Calculated properties

Formula  Space group  Method  Calculated electronic band gap [eV]  experiment
Na₂ZnSe₂  Ibam  DFT-HSE06  2.95  band gap = 2.9 eV (powder, diffuse reflectance)
HfW₂O₈  C2/c  DFT-HSE06  5.12  -